At the rSCAN level, a freestanding sheet of TlGaSeTe (remark: doubtful) shows an electron work function of 4.73 eV.

As measured, TiCu (P4/nmm) has a formation enthalpy of -19.2 kJ/mol (powder, high-temperature calorimetry). According to DFT (PBE), TiCu (R-3m) has a ΔHf of 0.11 eV per atom.

At the PET-MAD-S 1.6 (machine-learned potential) level, InBSb2 (R3m) shows a lowest zone-center optical phonon frequency (negative if imaginary) of 50.61 cm-1.

According to DFT (PBE), Fe5NiTe6 (No. 164) has a D_calc of 8.192 g/cm^3, a mean nearest-neighbour distance of 2.609 Å, a unit-cell parameter a of 4.098 Å, a lattice parameter c of 15.38 Å and a ⟨dNN⟩ (Fe site, 8-fold coordination) of 2.653 Å.

At the r2SCAN meta-GGA level, Ga2PAs (No. 31) (-1% biaxial strain in the (001) plane) shows a distance from Ga to its farthest first-shell neighbor of 2.442 Å and a perpendicular strain ε⊥ along the (001) normal of 0.853 %.

At the r2SCAN meta-GGA level, WMn (Cmmm) shows a magnetic moment per atom of 1.03 Bohr magnetons per atom.

At the PET-MAD-S 1.6 (machine-learned potential) level, HfTiN2 (No. 129) (remark: without LO-TO splitting) shows a highest-frequency Γ mode without LO–TO splitting of 599 cm-1.

According to optB88-vdW, Lu2AgTl (No. 225) has an atomic volume of 23.9 Å^3/atom.

At the DFT (PBEsol) level, CuAgAl (No. 47) shows an electronic density of states near the Fermi level (within about 0.2 eV) of 0.349 states/eV per atom and a Fermi-surface average of vF of 9.178 10⁵ m/s.

According to DFT (PBE), In5Al2N7 (No. 166) has an orientationally averaged effective hole mass (harmonic average) of 0.709 m0.

At the WC level, Heusler VFe2Al shows a lowest zone-center optical phonon frequency (negative if imaginary) of 253.5 cm-1.

According to DFT (PBEsol), Cs2SnI6 double perovskite (+1.5% biaxial strain in the (001) plane) has a D_calc of 4.887 g/cm^3, a mean nearest-neighbour distance of 3.140 Å, a minimum first-shell coordination distance d_min of I of 2.866 Å, a distance from I to its farthest first-shell neighbor of 2.877 Å and a perpendicular strain ε⊥ along the (001) normal of -1.845 %.

According to PBE+D3(BJ), ZrPtS2Se2 (P2/m) (remark: doubtful) has an electron effective mass m* of 0.43 m0.

According to DFT (PBE), CoAl (No. 194) (spins alternating (0001) planes) has a magnetic moment per atom of 0.00 Bohr magnetons per atom.

At the DFT (PBE) level, AgIn (No. 221) shows an atomic volume of 21.8 Å^3/atom.

According to vdW-DF2, MgIn2HfO6 (P-6m2) (remark: doubtful: it includes the strain energy of another functional's geometry) has a ΔHf of -2.40 eV per atom.

At the PET-MAD-S 1.6 (machine-learned potential) level, CaZn2PBi (Pmmm) shows a G_Hill of 28.16 GPa, a VRH-averaged elastic modulus E of 71.90 GPa, a ν_VRH of 0.277, a longitudinal acoustic velocity (polycrystalline average) of 3.952 km s⁻¹, a polycrystalline shear wave velocity of 2.196 km s⁻¹ and a Debye temperature from elastic wave velocities of 254.7 K.

According to PET-OMAD-S (machine-learned potential), Pt3NiSi4 (Pm) (-1% biaxial strain in the (001) plane) has an energy relative to the unstrained structure of 2.326 meV per atom and an average of the two in-plane principal stresses (tension taken as positive) of -2.726 GPa.

According to rev-vdW-DF2, CdFeO2 (P4/mmm) has a bulk modulus K of 128 GPa.

At the DFT (PBEsol) level, BaTi2SnO6 (No. 225) shows an electron effective mass m* of 0.59 m0.

At the GW (G0W0 from LDA) level, HfSnS3Se (No. 156) (-1.2% uniaxial strain along [1-100]) shows a calculated direct gap Eg,dir of 1.905 eV.

According to DFT (PBEsol), SnSiGe2 (No. 160) (+2% biaxial strain in the (10-10) plane) has a lattice parameter c of 20.67 Å, a D_calc of 4.753 g/cm^3, a mean nearest-neighbour distance of 2.482 Å, a minimum first-shell coordination distance d_min of Ge of 2.425 Å, a distance from Ge to its farthest first-shell neighbor of 2.686 Å and a perpendicular strain ε⊥ along the (10-10) normal of -1.286 %.

According to PBE+U, LaTiAl2O6 (No. 121) (at 1.5 GPa) has a largest atomic spin magnetic moment of 0.903 μB.

According to DFT (PBEsol), CoZn (No. 191) (spins alternating (0001) planes) has an electronic density of states near the Fermi level (within about 0.4 eV) of 0.856 states/eV per atom and a largest atomic spin magnetic moment of 1.361 μB.

According to DFT (PBE), AlB3N4 (No. 115) has an atomic volume of 7.0 Å^3/atom.

According to DFT (PBEsol), Ni4SiTi3 (No. 6) has a ΔHf of -0.53 eV per atom.

As measured, ZnSe0.5Te0.5 (alloy, F-43m) has a band gap of 2.12 eV. According to HSE06@PBE, Zn2SeTe (No. 156) has a calculated direct gap Eg,dir of 1.216 eV.

According to DFT (PBE), CdHgTe2 (R3m) (+1.5% uniaxial strain along [0001]) has an energy relative to the unstrained structure of 1.185 meV per atom and a uniaxial stress σ (positive in tension) of 0.688 GPa.

According to PBE+U, Li4Fe5Sb3O16 (No. 1) has a magnetic moment per atom of 0.18 Bohr magnetons per atom.

At the rev-vdW-DF2 level, SnMgO2 (No. 129) shows an electron effective mass m* of 0.38 m0.

At the DFT (PBEsol) level, CoAg (P63/mmc) shows a magnetic moment per atom of 0.85 Bohr magnetons per atom.

According to r2SCAN meta-GGA, Ca4CI4 (No. 139) has a ΔHf of -1.19 eV per atom.